DFT results

| compound | space group | system | functional | remark | theoretical smallest direct gap [eV] | lab value |
|---|---|---|---|---|---|---|
| BaCaTi2O6 | Fm-3m, #225 | - | PBEsol+U | - | 2.306 | - |
| cubic perovskite cesium calcium fluoride | - | - | TASK | - | 10.71 | - |
| HfZrSnGeO8 | Pm, #6 | ε_[001] = -1.5%, uniaxial | GW (G0W0@PBEsol) | - | 3.854 | - |
| Ca2SrP2O8 | R-3m, #166 | - | HSE06@PBE | - | 7.495 | - |
| LiBiTi2O6 | R3 | +2% biaxial strain in the (0001) plane, other dimensions held | HSE06 | - | 4.222 | - |
| Al3P2As | P3m1, #156 | (10-10)-plane biaxial strain: +1.5% | HSE06@PBE | - | 3.089 | - |
| MgZn5O6 | P-4m2, #115 | ε = +1.5% along [100], all other strain components zero | PBE0@PBE | - | 3.327 | - |
| NbCoPb | F-43m, #216 | +4.5% (110) biaxial strain, out-of-plane dimension fixed | PBE | - | 0.873 | - |
| GeSi6C7 | R3m, #160 | lattice parameters set to SnSi6C7 values | PBE | - | 3.151 | - |
| 1T-hafnium diselenide | - | - | HSE06 | - | 2.173 | smallest direct gap = 2.02 eV (1T, reflectivity) |
| ScInNb2S4Se4 | - | sheet, +1% biaxial strain in its plane | r2SCAN | doubtful: the gap is so narrow that the bands may be crossed or inverted | 0.128 | - |
| GeSiO4 | C2, #5 | ε_[001] = -1.5%, uniaxial | PBEsol | - | 4.142 | - |
| 6H-silicon carbide | P6_3mc, #186 | (11-20)-plane biaxial strain: -1.2% | GFN1-xTB (tight binding) | - | 2.955 | unstrained SiC (cubic, F-43m): smallest direct gap = 6.0 eV (300 K) |
| B6N5P | R3, #146 | - | PBEsol | - | 3.770 | - |
| Ti3SnC4 | P-43m, #215 | - | PBEsol | - | 1.340 | - |
| InGaO3 | Cm, #8 | - | PBE+D4 | - | 1.253 | InGaO3 (β-Ga2O3 type, C2/m): band gap = 3.3 eV (approximate) |